r2SCAN gives the point defect As_{Te} (next to 1 Cd, 3 Pb and 2 Sn) in monoclinic Pb2CdSnTe4 [P2/m, #10] (with 12.5% arsenic) (remark: doubtful: the cells may differ in a second way, such as a distortion that only some of them made, so their differences needn't come from the stated change) a lattice constant a of 7.813 Å, a lattice constant b of 4.397 Å, a lattice constant c of 7.900 Å and a change in volume per atom of -2.300 %.
PBEsol gives MnFe2Si [Fm-3m] a lattice constant a of 5.522 Å. Experiment gives it a = 5.685 Å (polycrystal, 295 K, X-ray diffraction).
r2SCAN gives orthorhombic Ba2Zn4Ga3Ge [C222, #21] a lattice constant a of 6.315 Å, a lattice constant b of 6.333 Å and a lattice constant c of 10.95 Å.
r2SCAN predicts that the point defect As_{Pd} in MnP-type PdSi (1/16 substitution) has a lattice constant a of 5.546 Å, a lattice constant b of 3.501 Å, a lattice constant c of 6.217 Å, a mean distance from the doped site to its 10 nearest neighbours of 2.819 Å and a change in volume per atom of 2.249 %.
HSE06 predicts that the point defect Ga_{Ag} (site 1 of 2) in orthorhombic Ag3PS4 [Pmn2_1, #31] (1/12 substitution) has a lattice constant a of 8.433 Å, a lattice constant b of 6.660 Å, a lattice constant c of 6.439 Å, a mean distance from the doped site to its 4 nearest neighbours of 2.868 Å and a change in volume per atom of 2.788 %.
PBEsol gives the point defect Nb_{W} in tetragonal ZrWCoSi2 [I-4m2, #119] (1/5 substitution) a lattice constant a of 3.743 Å, a lattice constant c of 10.74 Å, a mean distance from the doped site to its 8 nearest neighbours of 2.561 Å and a change in volume per atom of 0.842 %.
r2SCAN gives the point defect Mn_{Ir} in B2 IrAl [Pm-3m, #221] (1/16 substitution) a lattice constant a of 2.986 Å, a mean distance from the doped site to its 8 nearest neighbours of 2.513 Å and a change in volume per atom of -0.894 %.
r2SCAN gives tetragonal MnFe5Ni6 [P4/mmm, #123] a lattice constant a of 2.549 Å and a lattice constant c of 20.95 Å.
r2SCAN gives tetragonal RhPt4Al5 [P4/m, #83] a lattice constant a of 6.763 Å and a lattice constant c of 3.107 Å.
HSE06 predicts that orthorhombic RbO4Br [Pnma, #62] has a lattice constant a of 9.487 Å, a lattice constant b of 6.196 Å and a lattice constant c of 7.860 Å.
HSE06 predicts that Cl substituting for F (3-fold site) in Rb3LuF6 [C2/m] (1 in 18) has a lattice constant a of 11.61 Å, a lattice constant b of 6.620 Å, a lattice constant c of 6.741 Å, a mean distance from the doped site to its nearest neighbour of 2.664 Å and a change in volume per atom of 3.514 %.
r2SCAN gives the point defect As_{Te} (next to 1 Cd, 2 Mg and 1 Zn) in monoclinic MgCdZn2Te4 [Pm, #6] (with 6.25% arsenic) a lattice constant a of 7.368 Å, a lattice constant b of 4.414 Å, a lattice constant c of 7.624 Å, a mean distance from the doped site to its 4 nearest neighbours of 2.518 Å and a change in volume per atom of -1.617 %.
r2SCAN+D3(BJ) predicts that the point defect Be_{Te} (6-fold site) in rhombohedral As2Te3 (1/21 substitution) has a lattice constant a of 3.965 Å, a lattice constant c of 29.98 Å, a mean distance from the doped site to its 6 nearest neighbours of 2.455 Å and a change in volume per atom of -3.253 %.
r2SCAN gives Al7P3AsSb3 [R3m] a lattice constant a of 4.100 Å and a lattice constant c of 70.66 Å.
r2SCAN predicts that orthorhombic V12Pt3As [Pmmm, #47] has a lattice constant a of 4.767 Å, a lattice constant b of 4.775 Å and a lattice constant c of 9.529 Å.
r2SCAN predicts that Ag2Mo2O7 [P-1] has a lattice constant a of 6.015 Å, a lattice constant b of 7.333 Å and a lattice constant c of 7.688 Å. In experiments on Ag2Mo2O7 (P-1), a = 6.091, b = 7.459, c = 7.667 Å (single crystal, 150 K, single-crystal XRD, on the paper's own axes).